Computed values

L12-ordered CrPt3 / revPBE+D3 / spin magnetic moment μS on the chromium atom: 2.67 μ_B / spin magnetic moment μS on the platinum atom: 0.04 μ_B [experiment: ordered moment 2.88 μB (for Cr, polarized neutron diffraction), ordered moment 0.27 μB (Cu3Au type, for Pt, ordered state)]
Heusler Co2TiSi / HSE06+D3 / E_form: -0.8 eV per atom [experiment: formation enthalpy -245 kJ/mol (give or take 0.018, at 298 K, by direct synthesis calorimetry)]
KIO4 (I41/a) / revPBE+D3 / atomic volume: 18 A^3/atom [experiment: volume 17.49 Å³/atom (diffraction)]
trirutile nickel tantalate / revPBE / static dielectric constant: 37 [experiment: static permittivity 25 (ceramic, at microwave frequencies)]